When TiV3O8 (P2/m) is calculated with LDA, the total magnetic moment per atom is 0.2 μB per atom. When AuCo3Sn4 (C2/m) is calculated with PBEsol, the enthalpy of formation is -0.1 eV atom⁻¹. We ran PBEsol on InBr3 (P-3m1) (at 12 GPa) and found that its a is 4.630 angstrom, its c-axis lattice parameter is 5.269 angstrom, its theoretical density is 6.018 g/cm³, its average nearest-neighbor distance is 2.715 angstrom and its average distance from the Br site to its first coordination shell is 3.012 angstrom. When InBr3 (C2/m) at ambient pressure is measured, the density is 4.74 g/cm³ (298 K). We ran PBE on tetragonal lead(II) titanate (remark: doubtful: it includes the strain energy of another functional's geometry) and found that its enthalpy of formation is -2.3 eV atom⁻¹. Measurements on it find a formation enthalpy of -1195 kJ/mol, or -2.4765 eV/atom (298 K). When LiAgCl₂ (R3̄m) (+1% uniaxial strain along [0001], other dimensions held) is calculated with MACE-MPA-0+D3(BJ) (machine-learned potential) (remark: without LO-TO splitting), the top zone-centre optical mode is 287 cm⁻¹. When Co₃NdSi₂ (Imma) is calculated with PBE, the a is 6.859 angstrom, the lattice constant b is 9.248 angstrom and the c-axis lattice parameter is 5.335 angstrom. We ran SevenNet-0 (machine-learned potential) on CuAlO2 (R3m) and found that its atomic volume is 11 Å3/atom. In experiments on CuAlO2 (R-3m), the volume is 10.04 Å³/atom (diffraction). When Al₃GaInP₅ (Imm2) (-1.2% biaxial strain in the (010) plane) is calculated with PBE+D4, the atomic volume is 21 Å3/atom. When PdCo (R3̄m) is calculated with PW91, the electronic DOS in a window of about ±0.2 eV centered on the Fermi energy is 1.147 states/eV per atom, the average vF is 3.422 10⁵ m/s, the spin polarisation near the Fermi level is -76.11 % and the maximum spin magnetic moment on a single atom is 1.923 μ_B. When PdCo (alloy, Fm-3m) is measured, the ordered moment is 2 μB (for Co, neutron diffuse scattering). We ran SevenNet-0 (machine-learned potential) on SnSi₃Ge₄ (I4̄2m) (+1.2% shear strain between [001] and [110]) and found that its E(ε) − E(0) is 0.280 meV/atom and its shearing stress is 0.320 GPa. When ZnSnTe₂ (P4mm) is calculated with rev-vdW-DF2, the enthalpy of formation is 0.0 eV atom⁻¹. We ran r²SCAN on Mo3Al8 (C2/m) (-3% uniaxial strain along [010]) and found that its atomic volume is 15 Å3/atom. When MnTe (manganese monotelluride) (P6₃/mmc) is calculated with LDA (remark: doubtful), the electronic DOS in a window of about ±0.2 eV centered on the Fermi energy is 0.244 states/eV per atom. We ran LDA on Pb4SnS3Te2 (I4mm) (+3% biaxial strain in the (001) plane) and found that its strain perpendicular to the (001) plane is -0.668 %. We ran AM05 on 2H-barium manganese trioxide (P6₃/mmc) (spins ferromagnetic) and found that its maximum spin magnetic moment on a single atom is 2.454 μ_B. When BaMnO3 (P63/mmc) is measured, the ordered moment is 1.31 μB (for Mn, 1.7 K, neutron powder diffraction). When Re3O4 (R-3m) is calculated with PBEsol, the a is 5.171 angstrom, the c-axis lattice parameter is 18.73 angstrom, the theoretical density is 14.30 g/cm³, the average nearest-neighbor distance is 2.051 angstrom, the minimum first-shell coordination distance d_min of O is 1.982 angstrom and the longest O bond length in the first coordination shell is 2.161 angstrom. When PtSn₂S₄Se₂ (P3̄m1) is calculated with HSE06@PBE, the theoretical minimum direct band gap is 1.835 eV. We ran SevenNet-0 (machine-learned potential) on Zr₃HfS₈ (Amm2) and found that its G_Hill is 19.37 GPa and its Young's modulus (Voigt–Reuss–Hill average) is 55.05 GPa. When ZnBa₃P₂S (P4/mmm) (at 1 GPa) is calculated with PBE+D3(BJ), the atomic volume is 32 Å3/atom. We ran PET-OMat-S (machine-learned potential) on Ca₂RuO₄ (dicalcium ruthenate) (Cmce) and found that its atomic volume is 13 Å3/atom. As measured, Ca2RuO4 (Pbca) has a volume of 12.69 Å³/atom (diffraction). When Mo₄S₇Se (P3m1) (-1.5% biaxial strain in the (0001) plane) is calculated with GFN1-xTB (tight binding) (remark: doubtful: it relaxed to a cell whose proportions differ from the given one's by over 8%), the harmonic mean of the directional hole effective masses is 1.111 m₀, the E(ε) − E(0) is 4.721 meV/atom and the half-trace of the in-plane stress tensor (compression negative) is -2.857 GPa. When rock-salt germanium(II) selenide (-1.5% biaxial strain in the (001) plane) is calculated with revPBE, the theoretical minimum direct band gap is 0.351 eV. Experimentally, unstrained GeSe (Pnma) has a smallest direct gap of 1.15 eV (single crystal, room-temperature absorption). When ScTaO₄ (scandium orthotantalate) (P4̄m2) (at 4.5 GPa) is calculated with PBEsol, the atomic volume is 10 Å3/atom. When Cd₃ZnTe₄ (P4̄3m) is calculated with mBJ, the me* is 0.14 m₀.